cubic SrTiO3 in Pm-3m, +1.5% uniaxial strain along [001] / r²SCAN0 / computed min. direct gap: 4.591 eV [lab value: unstrained SrTiO3 (cubic perovskite, Pm-3m): smallest direct gap 3.75 eV]
GaAs / GGA-PBEsol / electron effective mass m*: 0.03 mₑ [lab value: electron mass 0.067 m_e (zinc blende, literature value)]
Ti2Si3C5 in R3m, +1.5% biaxial strain in the (0001) plane / MACE-MPA-0 (machine-learned potential) / mean atomic volume: 12 A^3/atom
spinel ZnCo2S4 / GGA-PBEsol / computed min. direct gap: 0.639 eV
Nb2AsP in #8, uniaxial [100] strain of -4.5%, laterally clamped / r²SCAN / mean distance to the closest neighbouring atom: 2.518 angstrom / shortest Nb–neighbor distance in the first coordination shell: 2.464 angstrom / maximum distance from Nb to its first-shell neighbors: 2.607 angstrom
In3Al in #123 / r²SCAN / mean density of states in a window of roughly ±0.2 eV centred on EF: 0.463 states/eV per atom / avg. Fermi velocity vF: 10.14 10⁵ m/s
BaSrZr2O6 in #63, (001)-plane biaxial strain: +1.6% / r²SCAN / maximum distance from O to its first-shell neighbors: 2.137 angstrom / strain along the (001) plane normal: -0.983 %
MgZn2O3 in R3, at 15 GPa / GW (G0W0 from PBEsol) / computed E_gap: 3.4 eV [lab value: MgZn2O3 (alloy, P63mc): band gap 3.99 eV (film, optical transmission)]
TiNbO4 in #119, pressure: 5 GPa / GGA-PBEsol / (V − V0)/V0: -4.454 %
AuAg2Bi2 in #64 / r²SCAN / mean density of states in a window of roughly ±0.2 eV centred on EF: 0.418 states/eV per atom
SrAl2TiO6 in #123 / r²SCAN / formation energy: -2.9 eV/atom
KSbSe2 in #13 / HSE06@PBE / computed min. direct gap: 1.888 eV
ZrTaSi2 in Pmc21 / PET-OMat-S (machine-learned potential) / G_VRH: 100.8 GPa / modulus of elasticity (Hill average): 251.1 GPa / Poisson's ratio νH in the Hill approximation: 0.246 / longitudinal sound speed in the polycrystalline material: 6.013 km s⁻¹ / transverse elastic wave velocity in the polycrystal: 3.491 km s⁻¹ / θD^el: 453.2 K
HfZrTiN3 in #187, (0001)-plane biaxial strain: -1% / GGA-PBE / mean atomic volume: 11 A^3/atom
LiHgH2 in #123, pressure: 10 GPa / MS2 / mean density of states in a window of roughly ±0.2 eV centred on EF: 0.127 states/eV per atom
rock-salt CdTe in #225, using the HgTe cell parameters / LDA / mean density of states in a window of roughly ±0.2 eV centred on EF: 0.432 states/eV per atom / avg. Fermi velocity vF: 5.961 10⁵ m/s / G_VRH: 26.61 GPa / modulus of elasticity (Hill average): 70.32 GPa / single-crystal elastic constant C12: 33.62 GPa / single-crystal elastic constant C44: 17.58 GPa [lab value: unstrained CdTe (F-43m): shear modulus 14.2 GPa; unstrained CdTe (zincblende, F-43m): Young's modulus 37 GPa]
SnBi2Te4 in I-4m2, -0.5% uniaxial strain along [001] / GFN1-xTB (tight binding) / mean atomic volume: 30 A^3/atom
PbTa4C4Sn in P3m1 / AM05 / mean density of states in a window of roughly ±0.2 eV centred on EF: 0.232 states/eV per atom
YScN2 in I41/amd / PET-OMat-S+D3(BJ) (machine-learned potential) / formation energy: -2.0 eV/atom
GeSiO4 in I-4, +2.25% biaxial strain in the (001) plane / GGA-PBE / static relative permittivity: 5
orthorhombic BaH2 / GGA-PBEsol / computed min. direct gap: 3.136 eV
WC-type CrC / GGA-PBEsol / bulk modulus B0: 372 GPa
MgZnIn4O8 in #216, -3% biaxial (001) strain at constant perpendicular cell length / GGA-PBE (remark: doubtful) / harmonic mean of the directional hole effective masses: 2.566 mₑ
Co3Ni2Si10 in #12, ε_[100] = -1%, uniaxial / GGA-PBEsol / computed E_gap: 0.0 eV